Computed values

Pt3RhO5 [Pm, no. 6] by r²SCAN (remark: the magnetic order is undecided) -> net magnetization 0.01 μB per atom
Ba3La2Sb4 [P2_12_12_1, no. 19] by r²SCAN -> net magnetization 0.00 μB per atom
Mn2O(AsO4) [C2/c, no. 15] by r2SCAN+U (remark: the magnetic order is undecided) -> net magnetization 0.00 μB per atom
WNiRu [Amm2] by r²SCAN -> net magnetization 0.00 μB per atom
Fe2AlB2 [Pbam, no. 55] by r²SCAN -> net magnetization 0.60 μB per atom; vs expt.: FeAl0.5B (alloy, Cmmm): saturation moment per atom 0.488 μB (5 K, SQUID saturation magnetization)
ScTaN2 [P6_3/mmc, no. 194] by r²SCAN -> net magnetization 0.00 μB per atom
MnFe3O2(PO4)2 [P-1, no. 2] by r2SCAN+U -> net magnetization 0.06 μB per atom
CuTaF8 [P2_12_12, no. 18] by r2SCAN+rVV10 -> net magnetization 0.00 μB per atom